Computed values

C2Ge3Si (space group Imm2, No. 44) by rev-vdW-DF2 (remark: doubtful: it includes the strain energy of another functional's geometry) → E_form 0.8 eV/atom
IrSi5Ti2 (space group C222, No. 21) by PET-OMat-S (machine-learned potential) → lowest q = 0 optical phonon frequency ν_opt (minus sign if imaginary) 101.8 cm-1
AlBaN3Si (space group P21, No. 4) by GW (G0W0@HSE06) → theoretical min. direct gap 4.748 eV
Cs2H4Mg (space group I4/mmm, No. 139), biaxially strained by +2.4% in the (100) plane by DFT-r2SCAN → c-axis length 15.20 Å, mass density 3.446 g/cc, mean distance to the closest neighbouring atom 2.322 Å, minimum first-shell distance around Mg 1.948 Å, first-shell Mg bond distance (max.) 2.198 Å, lattice strain Δd/d_0 of the (100) planes -1.180 %; vs observed: unstrained Cs2H4Mg (I4/mmm): a = 4.326, c = 14.76 Å (X-ray and neutron powder diffraction at ambient conditions)